Computed values

Within PET-OMat-S (machine-learned potential), HfCuLa3S7 (space group No. 173) (remark: doubtful: it relaxed to a cell whose proportions differ from the given one's by over 8%) is found to have a cell volume per atom of 24.0 Å^3/atom. Within SevenNet-0 (machine-learned potential), BiCN2F (space group Cmcm) is found to have a cell volume per atom of 13.4 Å^3/atom. CuPt12Ti3 (space group No. 123) was studied in PBEsol, where its cell volume per atom equals 14.6 Å^3/atom. Within HSE06+D3, Sn2H6Cl5SeTa (space group No. 36) is found to have a cell volume per atom of 23.4 Å^3/atom. Zn2SnHgTe4 (space group No. 12) was studied in r2SCAN, where its cell volume per atom equals 26.7 Å^3/atom. KBaI2Br (space group P4/mmm) (at 1.5 GPa) was studied in PET-OMat-S (machine-learned potential), where its cell volume per atom equals 52.5 Å^3/atom. Within r2SCAN+D3(BJ), C4H10N4O2 (space group No. 14) is found to have a cell volume per atom of 7.8 Å^3/atom. In experiments on it, the volume is 8.16 Å³/atom (173 K, diffraction). Within rev-vdW-DF2, alpha-NbO2 (space group I41/a) (+1% biaxial strain in the (001) plane) is found to have a cell volume per atom of 12.0 Å^3/atom. When unstrained NbO2 (I41/a) is measured, the volume is 11.72 Å³/atom (diffraction). Within PBEsol, NiCr4InSe8 (space group No. 216) (+1.5% strain applied along the [001] axis) (remark: doubtful) is found to have a cell volume per atom of 20.3 Å^3/atom. Within PBEsol, BiSnInAu3 (space group No. 146) is found to have a cell volume per atom of 22.8 Å^3/atom. Within r2SCAN, CdYbLi (space group No. 187) is found to have a cell volume per atom of 25.0 Å^3/atom. Ti2Nb3Ru5 (space group P4/mmm) (at 2.5 GPa) was studied in HSE06, where its cell volume per atom equals 14.8 Å^3/atom.